Task: estimate the r2SCAN+rVV10 result for La1 Ni2 Te5 Y1 (space group No. 10).
Answer: net magnetic moment μ 0.00 μ_B/atom

Task: estimate the derived from DFT (r2SCAN) result for Cs1 F40 In6 N2 O4 Rb1 Sc6 (space group No. 2) (start: r²SCAN).
Answer: r²SCAN bandgap before the G₀W₀ correction 3.93 eV

Q: What does r2SCAN+U give for Al1 Fe1 O3 (space group No. 161)?
A: The atomic volume is 9.3 A^3/atom.
Experimentally, Al1 Fe1 O3 (Pna21) has a volume of 9.82 Å³/atom (30 K, diffraction).

Task: estimate the r2SCAN meta-GGA result for Bi3 O7 Os1 (space group No. 4).
Answer: atomic volume 14.5 A^3/atom

Q: What does r2SCAN meta-GGA give for Hg2 I2 Se2 Zn1 (space group No. 5)?
A: The ΔHf is -0.45 eV atom⁻¹.

Task: estimate the r2SCAN meta-GGA result for Cr1 Mg1 P1 (space group No. 166).
Answer: theoretical energy gap 0.00 eV

Task: estimate the r2SCAN meta-GGA result for Ga2Ge7 (space group P-43m).
Answer: net magnetic moment μ 0.00 μ_B/atom

Q: What does r2SCAN meta-GGA give for C2 Mn4 Mo1 (space group No. 15)?
A: The D_calc is 7.18 g/cm³, the E_hull (compound itself excluded from the hull) is 100 meV per atom, the energy of cohesion is 4.82 eV atom⁻¹ and the DOS at the Fermi level is 0.41 per eV per atom.

Q: What does r2SCAN+rVV10 give for Np1 Pd2 Sb1 (space group No. 14)?
A: The ΔHf is -0.73 eV atom⁻¹.

Q: What does r2SCAN+U give for O5 Ru2 V1 (space group No. 1)?
A: The atomic volume is 10.6 A^3/atom.

Q: What does r2SCAN meta-GGA give for Ir4 Mn9 Pd7 (space group No. 99)?
A: The highest magnetic moment on any atom is 4.20 μ_B, the μ_0M_s is 0.17 T, the absolute value of the spin polarization at EF is 7 % and the FM stabilisation energy against the most favourable competing order is -164 meV per magnetic atom.

Task: estimate the HSE06 hybrid DFT result for B1 Mo1 O3 (space group No. 167).
Answer: theoretical minimum vertical gap between the valence and conduction bands 3.29 eV and D_calc 5.16 g/cm³

Q: What does r2SCAN meta-GGA give for Sr2TiSiO6 (space group P21)?
A: The atomic volume is 13.4 A^3/atom.

Task: estimate the r2SCAN+rVV10 result for germanium(IV) sulfide (space group No. 82).
Answer: D_calc 2.29 g/cm³, E_hull (compound itself excluded from the hull) 47 meV per atom and energy of cohesion 3.76 eV atom⁻¹
Experimentally, GeS2 (orthorhombic, Fdd2) has a density of 2.94 g/cm³ (single crystal). Experimentally, GeS2 (phase not stated) has a cohesive energy of 3.63 eV per atom (heats of formation).

Task: estimate the r2SCAN+U result for As1 O3 V1 (space group No. 62).
Answer: ΔHf -1.84 eV atom⁻¹

Q: What does r2SCAN meta-GGA give for Co1 Ga6 La2 (space group No. 225)?
A: The ΔHf is -0.55 eV atom⁻¹.

Q: What does r2SCAN meta-GGA give for S8 V4 Zn1(100) (space group No. 216)?
A: The IP is 5.87 eV.

Q: What does r2SCAN meta-GGA give for Ce2 Os3 Re1 (space group No. 194)?
A: The D_calc is 15.68 g/cm³, the E_hull (compound itself excluded from the hull) is -16 meV per atom, the energy of cohesion is 6.87 eV atom⁻¹ and the DOS at the Fermi level is 1.22 per eV per atom.

Task: estimate the r2SCAN+U+rVV10 result for Bi1 Co1 Mn2 O6 (space group No. 14).
Answer: theoretical energy gap 0.00 eV

Q: What does r2SCAN+U give for TiTaO4 (space group Pmma) (remark: the magnetic order is undecided)?
A: The highest magnetic moment on any atom is 0.52 μ_B, the μ_0M_s is 0.12 T, the absolute value of the spin polarization at EF is 64 % and the FM stabilisation energy against the most favourable competing order is 0.0 meV per magnetic atom.

Q: What does r2SCAN meta-GGA give for GdLuY2RuBr5 (space group P1) (remark: the magnetic order is undecided)?
A: The highest magnetic moment on any atom is 7.02 μ_B, the μ_0M_s is 0.30 T and the absolute value of the spin polarization at EF is 31 %.

Q: What does r2SCAN meta-GGA give for Al2 Mn3 (space group No. 146)?
A: The ΔHf is -0.14 eV atom⁻¹.

Q: What does r2SCAN+rVV10 give for Mo1 O5 Sn1 (space group No. 2)?
A: The theoretical energy gap is 1.40 eV.

Task: estimate the AFQMC on the volume (with the RPA's size correction) result for Fr2 Te1 (space group No. 225).
Answer: V0 (AFQMC) 60.63 A^3/atom, relative change in cell volume on going from DFT to auxiliary-field QMC -0.2 % and bulk modulus from auxiliary-field quantum Monte Carlo 11 GPa